Simulation summary

compound & symmetry & system & experiment & method & remark & result \\
\hline
KCuC2 & P4_2/mmc & - & a = 4.91, c = 7.608 Å (298 K, time-of-flight neutron powder diffraction) & HSE06 & - & a-axis length 4.920 Å; unit-cell edge length c 7.825 Å; theoretical density 2.221 g/cm^3; mean nearest-neighbour (NN) spacing 1.881 Å \\
Mg2Zn4TeSSe4 & C2/m & - & - & r2SCAN+rVV10 & - & average volume per atom 19.6 Å^3/atom \\
Mg2Zn3SSe4 & R3m & - & - & r2SCAN+D3(BJ) & - & calculated minimum direct energy gap 2.162 eV \\
zinc titanium nitride & I-42d & +4.5% biaxial strain in the (001) plane, other dimensions held & - & r2SCAN & - & total energy per atom referenced to zero strain 49.05 meV atom⁻¹; average in-plane stress (tensile positive) 13.37 GPa \\
In4GaAsSb4 & Imm2 & at 4.5 GPa & - & HSE06 & - & calculated bandgap 0.61 eV \\
ScGe2SbSe5 & Cm & - & - & optB88-vdW & - & lowest Γ-point phonon frequency excluding acoustic modes (imaginary reported as negative) -53.47 cm⁻¹ \\
Mg5ZnS2Te4 & P3m1 & -1.2% biaxial strain in the (0001) plane & - & PET-MAD-S 1.6 (machine-learned potential) & - & total energy per atom referenced to zero strain 2.159 meV atom⁻¹; average in-plane stress (tensile positive) -1.006 GPa \\
Hf2MoPt & P4/mmm & - & - & PET-MAD-S 1.6 (machine-learned potential) & - & enthalpy of formation -0.65 eV/atom \\
Na3AgBr3I & Pm-3m & - & - & PBEsol & - & average electronic part of the relative permittivity 3.908; orientationally averaged refractive index in the long-wavelength limit 1.977; birefringence (ne − no) 0.000 \\
V3In & Pm-3n & on the lattice of Ta3In & - & PBEsol & - & N(E) within ~0.2 eV of EF 1.627 states/eV per atom; spin polarisation in the vicinity of the Fermi level -43.09 %; maximum atom-resolved spin moment 0.537 μ_B \\
Ta3Cu2 & I4/mmm & at 4 GPa & - & PBEsol & without LO-TO splitting & top zone-centre optical mode 213 cm⁻¹ \\
VPt & P4/mmm & +4.5% biaxial strain in the (100) plane & unstrained VPt (P4/mmm): volume 14.08 Å³/atom (diffraction) & PET-OMat-S (machine-learned potential) & - & average volume per atom 15.3 Å^3/atom \\
Ti3ZnAl2 & P4/mmm & - & - & HSE06 & - & N(E) within ~0.4 eV of EF 0.634 states/eV per atom \\
RhSn2 & I4/mcm & - & - & HSE06 & - & N(E) within ~0.4 eV of EF 0.303 states/eV per atom \\
Rh2CuAl3 & Cmmm & - & - & PBEsol+DMFT & - & largest long-lived d-shell local moment in the paramagnetic state 0.054 μ_B; maximum equal-time d-shell moment 1.100 μ_B; m*/m_band 1.055 \\
InAl4P5 & R3m & +1% biaxial strain in the (0001) plane, other dimensions held & - & GFN1-xTB (tight binding) & - & total energy per atom referenced to zero strain 2.256 meV atom⁻¹; average in-plane stress (tensile positive) 1.572 GPa \\